MACE-MPA-0 (machine-learned potential) run on Ba₂Mg₄Si₃GeO₁₄ [#6] finished: mean atomic volume = 15 Å^3/atom
rVV10 run on C7H8N4S [P21], -2% biaxial strain in the (001) plane (remark: doubtful: the cell isn't fully relaxed) finished: mean atomic volume = 10 Å^3/atom [measured: unstrained C7H8N4S (P21): volume 10.49 Å³/atom (296 K, diffraction)]